Computed values

r2SCAN run on Lu5Ge3 (space group P63/mcm) finished: shear modulus μ = 65 GPa, elastic modulus (E) = 154 GPa
r2SCAN run on VFe4 (space group Fmmm), (110) surface finished: workfunction = 4.09 eV
r2SCAN+rVV10 run on As2Te2S (space group No. 166) finished: formation enthalpy = -0.04 eV/atom
r2SCAN+rVV10 run on Sc2GeTe4 (space group No. 12) finished: elongation of the crystal's equilibrium form = 1.13, degree of flatness of the equilibrium particle shape = 1.9, largest {hkl} Wulff area fraction = 44 %, average surface energy of the equilibrium crystal shape = 0.38 J m⁻², nanoparticle formation energy (size 5 nm) = -0.896 eV/atom, sphericity of the Wulff shape = 0.82
r2SCAN+rVV10 run on MgZnS2 (space group P-4m2), neutral Mg vacancy finished: vacancy-induced Δμ_tot = 0.00 μB
r2SCAN run on hexagonal hafnium diboride finished: shear modulus μ = 253 GPa, elastic modulus (E) = 572 GPa; vs experimental value: shear modulus 228 GPa, Young's modulus 500 GPa (polycrystal)
r2SCAN run on PtTi3N2 (space group No. 194) finished: cell volume per atom = 11.6 A^3/atom
r2SCAN run on ScZr15Si16 (space group Cm) finished: shear modulus μ = 96 GPa, elastic modulus (E) = 236 GPa
HSE06 run on Ca3Bi2O (space group No. 55) finished: calculated energy band gap = 0.00 eV
r2SCAN run on CaCdPb (space group No. 189), (20-21) surface plane finished: surface formation energy = 0.65 J m⁻²
r2SCAN run on TiCo6P4 (space group No. 187) finished: magnetic moment per atom = 0.36 Bohr magnetons per atom
the RPA on formation and cohesion (on r2SCAN's orbitals) run on ZrTiN (space group No. 59) finished: RPA atomization energy per atom = 6.33 eV/atom
an optimally tuned hybrid (PBE-based, with a spin-orbit correction) run on Cu2TiSe3 (space group No. 12) finished: calculated Eg,dir − Eg,fund (OT hybrid functional) = 0.16 eV
vdW-DF3-opt2 run on Tl2SnAs2Se6 (space group No. 147) finished: cell volume per atom = 28.5 A^3/atom
r2SCAN+rVV10 run on In3Te2Se2 (space group No. 12), neutral indium-site vacancy, indium-rich environment finished: defect formation enthalpy ΔHf = 0.70 eV
r2SCAN+rVV10 run on Th5Ge3 (space group No. 193), (10-11) surface plane finished: surface formation energy = 1.53 J m⁻²